First-principles data

PBEsol run on cubic mercury telluride (F-43m) finished: mean lattice thermal conductivity at 300 K = 2.266 W/(m K), mean lattice thermal conductivity at 300 K with a single isotope of each element = 2.277 W/(m K) [measured: thermal conductivity 2 W/(m K) (298 K, undoped)]
HISS run on α-tin monosulfide (Pnma), +3% biaxial strain in the (001) plane finished: lowest optical phonon at the zone centre (negative if imaginary) = 35.23 cm⁻¹
PBEsol run on BeZn2SSe2 (Imm2) (remark: without LO-TO splitting) finished: top optical phonon = 525 cm⁻¹
PET-OMat-S (machine-learned potential) run on CaCoMnGe2 (I-4m2) finished: volume = 17.1 Å³ per atom
MACE-MPA-0 (machine-learned potential) run on HgAsP (R3m) (remark: doubtful: it relaxed to a cell whose proportions differ from the given one's by over 8%) finished: bulk modulus = 24 GPa
PBEsol run on MoSi2-type Ti2Pd finished: lowest optical phonon at the zone centre (negative if imaginary) = 157.0 cm⁻¹
TASK run on CaInCl3 (Cmcm) finished: theoretical band gap = 4.88 eV
PET-MAD-S 1.6 (machine-learned potential) run on Al6P3As2Sb (P3m1) finished: energy of formation = -0.57 eV per atom
r²SCAN run on CuSb2 (Pnnm) finished: density = 7.350 g/cm³, mean distance to the nearest neighbour = 2.637 Å, lattice constant a = 5.215 Å, lattice constant b = 6.535 Å, lattice constant c = 4.071 Å, mean distance from the Cu site to its 6 nearest neighbours = 2.652 Å
MACE-MPA-0 (machine-learned potential) run on Hf5Ni (P4/mmm) finished: energy of formation = -0.12 eV per atom
TM run on Cs2SnCl4Br2 (I4/mmm) finished: volume = 31.5 Å³ per atom
PBEsol run on SrPb5Te6 (C2/m), +3% biaxial strain in the (010) plane finished: volume = 35.3 Å³ per atom
r²SCAN run on FeAuBi3 (P21/m) (remark: without LO-TO splitting) finished: top optical phonon = 242 cm⁻¹
PET-MAD-S 1.6 (machine-learned potential) run on Hf6C (P-31m) finished: shear modulus (Hill average) = 69.56 GPa, Young's modulus (Hill average) = 169.8 GPa, elastic constant C11 = 198.4 GPa, elastic constant C12 = 56.12 GPa, elastic constant C13 = 44.50 GPa, elastic constant C33 = 223.6 GPa
PBEsol run on TlBi (P4/mmm) finished: density of states within about 0.4 eV of the Fermi level = 0.505 states/eV per atom, highest zone-centre vibration of the computed cell = 70.55 cm⁻¹
HSE06 run on BaSrSn (P4/nmm), on the lattice of BaCaSn finished: theoretical band gap = 0.34 eV
HSE06 run on CaLaPdAg (F-43m) finished: energy of formation = -0.55 eV per atom
r²SCAN run on NbVN2 (Pmc21) finished: volume = 9.7 Å³ per atom
r²SCAN run on MoN (P63/mmc), +0.75% uniaxial strain along [0001] finished: density of states within about 0.2 eV of the Fermi level = 0.352 states/eV per atom, energy relative to the unstrained cell = 1.186 meV/atom, uniaxial stress, positive in tension = 5.044 GPa
vdW-DF3-opt1 run on zirconium monotelluride (P4/nmm), -1.2% biaxial strain in the (001) plane finished: volume = 24.2 Å³ per atom [measured: unstrained ZrTe (P-6m2): volume 23.63 Å³/atom (diffraction)]
MS-PBEl run on Pt2SSe3 (Cm), at 6 GPa finished: density of states within about 0.2 eV of the Fermi level = 0.176 states/eV per atom
PBEsol run on CdZn3SeTe3 (R3m) finished: elastic constant C33 = 89.13 GPa, elastic constant C44 = 18.94 GPa, highest zone-centre vibration of the computed cell = 184.8 cm⁻¹, Poisson's ratio (Hill average) = 0.315, longitudinal speed of sound in a polycrystal = 3.711 km/s, transverse speed of sound in a polycrystal = 1.929 km/s
r²SCAN run on ScInGa2N4 (P3m1) finished: lattice constant a = 3.357 Å, lattice constant c = 10.86 Å, density = 5.566 g/cm³, mean distance to the nearest neighbour = 2.005 Å, shortest distance from Ga to its first shell of neighbours = 1.939 Å, longest distance from Ga to its first shell of neighbours = 2.026 Å
PBEsol+D3 run on full-Heusler Ba2AuSb finished: volume = 33.0 Å³ per atom